Computed values

compound & space group & case & theory & remark & result & experimental value \\
\hline
Ag$_2$MnPbSe$_4$ & I$\bar{4}$2m, tetragonal & - & HSE06 & without LO-TO splitting & top zone-centre optical mode 211 cm^-1 & - \\
ScZrIr$_2$ & Cmmm, orthorhombic & - & mBEEF & - & average DOS within approximately ±0.2 eV of the Fermi level 0.510 states/eV per atom; mean carrier speed at the Fermi energy 5.205 10⁵ m/s & - \\
NbAs$_2$ (niobium diarsenide) & C2/m, monoclinic & +1.5% biaxial strain in (001), no Poisson relaxation & optPBE-vdW & without LO-TO splitting & top zone-centre optical mode 262 cm^-1 & unstrained NbAs2 (monoclinic, C2/m): highest zone-centre phonon = 300 cm⁻¹ (single crystal, 10 K, polarized Raman scattering) \\
PbZrO$_3$ (lead zirconate) & P2$_1$/m, monoclinic & - & DD-RSH-CAM & - & theoretical energy gap 4.42 eV & - \\
MgSn2S2Se & Immm & - & r2SCAN+rVV10 & - & cell volume per atom 23.0 Å3/atom & - \\
Ag2SnGeBr6 & R3 & - & r2SCAN & doubtful: two programs disagree under PBEsol & harmonic average of the effective mass of holes over crystal directions 1.289 m0 & - \\
Sc2S3 & Immm & on the lattice of Sc2Se3 & r2SCAN & - & lowest q = 0 optical phonon frequency ν$_{opt}$ (minus sign if imaginary) 86.53 cm^-1 & - \\
LaLuAg$_2$Cu$_2$Zn$_6$ & Imm2, orthorhombic & +0.8% (010) biaxial strain & HSE06 & - & average DOS within approximately ±0.4 eV of the Fermi level 0.407 states/eV per atom; strain energy per atom 1.025 meV atom⁻¹; average in-plane stress (σ$_{xx}$ + σ$_{yy}$)/2 (tensile > 0) 1.102 GPa & - \\
Mg$_2$Cd$_2$SeTe$_3$ & Amm2, orthorhombic & - & r2SCAN & - & harmonic average of the effective mass of holes over crystal directions 0.361 m0 & - \\
Cd$_2$Zn$_3$Te$_5$ & I$\bar{4}$m2, tetragonal & shear strain of +3.6% between the [100] and [001] directions & HSE06 & - & theoretical lowest direct band-gap energy E$_{dir}$ 1.724 eV; strain energy per atom 3.308 meV atom⁻¹; shear stress 0.936 GPa & Cd0.4Zn0.6Te (alloy, zinc blende, F-43m): optical gap = 1.7 eV (film, direct; thermally evaporated, annealed at 400 C in Ar, UV-VIS-NIR spectroscopy) \\
Na4KI5 & Immm & - & evGW0@r2SCAN & - & theoretical energy gap 6.15 eV & - \\
Hf$_5$Cd & P4/mmm, tetragonal & under uniaxial strain of +2% in the [100] direction & PBEsol & - & cell volume per atom 21.4 Å3/atom & - \\
ZrTe$_2$ (zirconium ditelluride) & R$\bar{3}$m, rhombohedral & - & rVV10 & - & cell volume per atom 32.4 Å3/atom & - \\
L12 Mn$_3$Ge & Pm$\bar{3}$m, cubic & under uniaxial strain of +1.2% in the [001] direction & r2SCAN & without LO-TO splitting & top zone-centre optical mode 263 cm^-1 & - \\
VIrCo & P6$_3$/mmc, hexagonal & -0.75% (0001) biaxial strain & MACE-MPA-0 (machine-learned potential) & without LO-TO splitting & top zone-centre optical mode 234 cm^-1 & - \\
Hf$_2$Ge & I4/mcm, tetragonal & - & PET-OMAD-S (machine-learned potential) & without LO-TO splitting & top zone-centre optical mode 226 cm^-1 & - \\